DFT results

Crystal & Space group & System & measured & Theory & Remark & Result \\
\hline
BaSrScRuO6 & F-43m & - & - & r2SCAN & not the ground state & ΔE$_f$ -2.76 eV/atom \\
Pd5Pt & P-62m & - & - & MACE-MPA-0 (machine-learned potential) & - & softest optical mode frequency at q = 0 (negative if unstable) 62.39 cm^-1 \\
Cu2InSn & Pmmn & started as P21/m & - & rVV10 & - & electronic DOS in a window of about ±0.2 eV centered on the Fermi energy 0.349 states/eV per atom \\
Zr-Pd-Au-Tl compound ZrPdAuTl & #216 & - & - & RPA@r2SCAN & - & ΔE$_f$ -0.43 eV/atom \\
silver(II) hexafluoroantimonate & #2 & (001) in-plane biaxial strain of +0.8% & - & LDA & - & calculated VBM–CBM gap 0.00 eV \\
Ba3Fe2O5 & Immm & - & - & r2SCAN & - & ΔE$_f$ -2.31 eV/atom \\
Sr2Ge3S8 & C2/m & - & - & HSE06 & - & calculated VBM–CBM gap 1.48 eV \\
Mg-La-Sm-Cu compound Mg$_2$LaSmCu$_4$ & #187 & -1% strain applied along the [0001] axis & - & HSE06 & - & electronic DOS in a window of about ±0.2 eV centered on the Fermi energy 0.528 states/eV per atom; spin polarisation near the Fermi level 18.63 %; highest spin magnetic moment among all atomic sites 5.702 μ_B \\
Sb$_2$B$_2$P$_3$As & #156 & with the lattice vectors of Al$_2$B$_2$P$_3$As & - & HSE06 & - & calculated VBM–CBM gap 0.00 eV \\
cubic VPbO$_3$ & - & - & VPbO3 (P4mm): volume 13.45 Å³/atom (90 K, diffraction) & SevenNet-l3i5 (machine-learned potential) & - & average volume per atom 12.2 Å3/atom \\
Ga5Al2Sb7 & I-4m2 & +1.2% uniaxial strain along [001] & - & HSE06 & - & lattice parameter along the a axis 4.333 Å; lattice parameter c 43.46 Å; calculated density 5.106 g/cm^3; ⟨d$_{NN}$⟩ 2.665 Å; shortest Sb nearest-neighbour distance 2.662 Å; longest Sb bond length in the first coordination shell 2.673 Å \\
cadmium zirconate & #62 & - & - & HSE06 & - & calculated VBM–CBM gap 4.23 eV \\
HgGaCl4 & P-1 & - & - & rev-vdW-DF2 & - & average volume per atom 27.0 Å3/atom \\
Ca$_3$SeO$_6$ & #148 & - & - & HSE06 & - & average volume per atom 12.2 Å3/atom \\
Ti2Ni4AlGa & P4/mmm & - & - & r2SCAN & - & ΔE$_f$ -0.45 eV/atom \\
bismuth-I & - & biaxially strained by +2% in the (10$\bar{1}$0) plane, cell otherwise fixed & - & PBEsol & - & electronic DOS in a window of about ±0.2 eV centered on the Fermi energy 0.103 states/eV per atom; energy difference ΔE with respect to the unstrained lattice 6.528 meV/atom; half-trace of the in-plane stress tensor (compression negative) 1.585 GPa \\